Mg2CuGeO4 (Cm), +1.5% uniaxial strain along [001] by rev-vdW-DF2 -> lattice constant a 4.252 angstrom, b lattice parameter 4.177 angstrom, cell parameter along the c axis 9.689 angstrom, crystal density 4.920 g/cm^3, mean nearest-neighbor separation 2.029 angstrom, minimum first-shell distance around Mg 2.022 angstrom
wurtzite lithium chloride, at 1 GPa by DFT-PBE -> lattice constant a 3.875 angstrom, cell parameter along the c axis 6.194 angstrom, crystal density 1.747 g/cm^3, mean nearest-neighbor separation 2.355 angstrom, minimum first-shell distance around Cl 2.355 angstrom, maximum distance from Cl to its first-shell neighbors 2.362 angstrom; vs expt.: LiCl (Fm-3m) at ambient pressure: density 2.07 g/cm³ (theoretical density); LiCl (P63mc): a = 3.852, c = 6.118 Å (film, 223 K, powder X-ray diffraction)